{"compound": "SiTe2 (silicon ditelluride)", "space_group": "Ibam, no. 72", "method": "vdW-DF3-opt1", "remark": "without LO-TO splitting", "highest zone-center phonon frequency [cm-1]": 392}
{"compound": "Mg6CuAg", "space_group": "I4/mmm", "method": "DFT-PBEsol", "remark": "without LO-TO splitting", "highest zone-center phonon frequency [cm-1]": 253}
{"compound": "Cu2ZnCl4", "space_group": "P-42m, no. 111", "method": "DFT (LDA)", "remark": "without LO-TO splitting", "highest zone-center phonon frequency [cm-1]": 298}
{"compound": "Ba2TlTaO6", "space_group": "Fm-3m", "system": "-0.8% uniaxial strain along [001]", "method": "DFT-HSE06", "remark": "without LO-TO splitting", "highest zone-center phonon frequency [cm-1]": 827}
{"compound": "w-BN", "space_group": "P63mc", "system": "+1.12% shear strain between [1-100] and [11-20]", "method": "DFT (LDA)", "remark": "without LO-TO splitting", "highest zone-center phonon frequency [cm-1]": 1138, "measured": "unstrained BN (hexagonal, AA' stacking, P63/mmc): highest zone-centre phonon = 1366 cm⁻¹ (Raman spectroscopy)"}
{"compound": "Co3Si", "space_group": "Pm-3m, no. 221", "system": "(111) in-plane biaxial strain of +1.5%", "method": "DFT-PBEsol", "remark": "without LO-TO splitting", "highest zone-center phonon frequency [cm-1]": 344}
{"compound": "Ca2MgPAs", "space_group": "Cmc21, no. 36", "method": "PET-OMat-S (machine-learned potential)", "remark": "without LO-TO splitting", "highest zone-center phonon frequency [cm-1]": 334}
{"compound": "AsTe2", "space_group": "C2/m, no. 12", "system": "shear strain of +4.5% between the [001] and [010] directions", "method": "PBEsol+D3(BJ)", "remark": "without LO-TO splitting", "highest zone-center phonon frequency [cm-1]": 195}